{"formula": "Ba2TaSnO6", "sg": "P4/mmm", "case": "under an applied pressure of 16 GPa", "xc": "DFT (r2SCAN)", "average DOS within approximately ±0.2 eV of the Fermi level [states/eV per atom]": 0.305}
{"formula": "FeGa2Si", "sg": "P63/mmc", "case": "at the lattice parameters of FeAl2Si", "xc": "DFT (LDA)", "average DOS within approximately ±0.2 eV of the Fermi level [states/eV per atom]": 0.386}
{"formula": "MnAl", "sg": "Pm-3m", "case": "(111) in-plane biaxial strain of +1%", "xc": "DFT (LDA)", "average DOS within approximately ±0.2 eV of the Fermi level [states/eV per atom]": 1.094, "average Fermi velocity [10⁵ m/s]": 2.628, "spin polarisation near the Fermi level [%]": -82.63, "largest local spin magnetic moment μ_spin [Bohr magnetons]": 1.774, "strain energy per atom [meV atom⁻¹]": 2.852, "avg. in-plane stress (+ = tension) [GPa]": 3.737, "experimental value": "unstrained MnAl (τ, P4/mmm): ordered moment = 1.94 μB (for Mn)"}
{"formula": "YRh3Al2", "sg": "P6/mmm", "case": "at the lattice parameters of YCu3Al2", "xc": "DFT (LDA)", "average DOS within approximately ±0.2 eV of the Fermi level [states/eV per atom]": 0.592}
{"formula": "Ca2La4CoNi3", "sg": "Cm", "case": "ε_biax = +2% in the (001) plane, all other strains zero", "xc": "vdW-DF3-opt1", "average DOS within approximately ±0.2 eV of the Fermi level [states/eV per atom]": 0.930}
{"formula": "Hf2SiN", "sg": "P63/mmc", "xc": "DFT (LDA)", "average DOS within approximately ±0.2 eV of the Fermi level [states/eV per atom]": 0.329}
{"formula": "Nb2VRh", "sg": "P4/mmm", "case": "(001) in-plane biaxial strain of +3%", "xc": "SG4", "average DOS within approximately ±0.2 eV of the Fermi level [states/eV per atom]": 0.931, "average Fermi velocity [10⁵ m/s]": 3.005, "strain energy per atom [meV atom⁻¹]": 25.79, "avg. in-plane stress (+ = tension) [GPa]": 8.820}
{"formula": "Ru4PdSi5", "sg": "P4/mmm", "xc": "DFT (LDA)", "average DOS within approximately ±0.2 eV of the Fermi level [states/eV per atom]": 0.214}
{"formula": "Mo5Nb3", "sg": "P4/mmm", "xc": "hybrid DFT (HSE06)", "average DOS within approximately ±0.2 eV of the Fermi level [states/eV per atom]": 0.403}
{"formula": "Cu3PTe4", "sg": "P-43m", "xc": "HISS", "average DOS within approximately ±0.2 eV of the Fermi level [states/eV per atom]": 0.116, "Voigt–Reuss–Hill shear modulus [GPa]": 24.64, "E_VRH [GPa]": 64.67, "C11 [GPa]": 78.65, "C12 [GPa]": 46.79, "C44 [GPa]": 33.01}
{"formula": "NiAuCu2", "sg": "R3m", "xc": "DFT-PBEsol", "average DOS within approximately ±0.2 eV of the Fermi level [states/eV per atom]": 0.573, "average Fermi velocity [10⁵ m/s]": 5.136, "spin polarisation near the Fermi level [%]": -26.11, "Voigt–Reuss–Hill shear modulus [GPa]": 57.77, "E_VRH [GPa]": 156.5, "C11 [GPa]": 277.8}
{"formula": "D019 TiAl3", "xc": "DFT-PBEsol", "average DOS within approximately ±0.2 eV of the Fermi level [states/eV per atom]": 0.616, "Voigt–Reuss–Hill shear modulus [GPa]": 72.84, "E_VRH [GPa]": 178.9, "ΔE relative to I4/mmm [meV atom⁻¹]": 79.03, "Poisson's ratio (Voigt–Reuss–Hill average)": 0.228, "polycrystalline longitudinal elastic wave velocity vl [km s⁻¹]": 7.744, "experimental value": "TiAl3 (tI8, I4/mmm): shear modulus = 93 GPa (polycrystal, average of single-crystal constants); TiAl3 (I4/mmm): Young's modulus = 215 GPa, Poisson's ratio = 0.196 (ultrasonic pulse echo)"}
{"formula": "Mg2PdH4", "sg": "I4/mmm", "xc": "DFT (r2SCAN)", "average DOS within approximately ±0.2 eV of the Fermi level [states/eV per atom]": 0.115}
{"formula": "TiAgZnIn", "sg": "P4mm", "xc": "DFT (LDA)", "average DOS within approximately ±0.2 eV of the Fermi level [states/eV per atom]": 0.579, "average Fermi velocity [10⁵ m/s]": 3.819}
{"formula": "In3Al2N4Sb", "sg": "R3m", "xc": "HSE03", "average DOS within approximately ±0.2 eV of the Fermi level [states/eV per atom]": 0.098}
{"formula": "ZrMo3C4", "sg": "I4/mmm", "xc": "hybrid DFT (HSE06)", "average DOS within approximately ±0.2 eV of the Fermi level [states/eV per atom]": 0.439}
{"formula": "Ti2PtIrCu2Al2", "sg": "P-4m2", "xc": "WC", "remark": "doubtful: the average over energy may be far from the value at the Fermi level itself, and can even change the other way", "average DOS within approximately ±0.2 eV of the Fermi level [states/eV per atom]": 0.631}
{"formula": "Ta2CTe2", "sg": "R-3m", "xc": "vdW-DF3-opt2", "average DOS within approximately ±0.2 eV of the Fermi level [states/eV per atom]": 0.250}
{"formula": "WTlOBr4", "sg": "C2/m", "case": "(100) in-plane biaxial strain of +1.6%", "xc": "rVV10", "average DOS within approximately ±0.2 eV of the Fermi level [states/eV per atom]": 0.916, "avg. in-plane stress (+ = tension) [GPa]": 2.028}
{"formula": "Ca2Rh3Mg", "sg": "R-3m", "xc": "r²SCAN+D3(BJ)", "average DOS within approximately ±0.2 eV of the Fermi level [states/eV per atom]": 0.636}
{"formula": "NiSb2", "sg": "Fm-3m", "xc": "WC", "average DOS within approximately ±0.2 eV of the Fermi level [states/eV per atom]": 0.357, "average Fermi velocity [10⁵ m/s]": 5.822}
{"formula": "SrAlF6", "sg": "Fm-3m", "xc": "DFT-PBEsol", "average DOS within approximately ±0.2 eV of the Fermi level [states/eV per atom]": 1.635}
{"formula": "TiNbV4", "sg": "F-43m", "xc": "SCAN", "average DOS within approximately ±0.2 eV of the Fermi level [states/eV per atom]": 1.866}
{"formula": "ScCdPd4", "sg": "F-43m", "xc": "DFT (r2SCAN)", "average DOS within approximately ±0.2 eV of the Fermi level [states/eV per atom]": 0.390}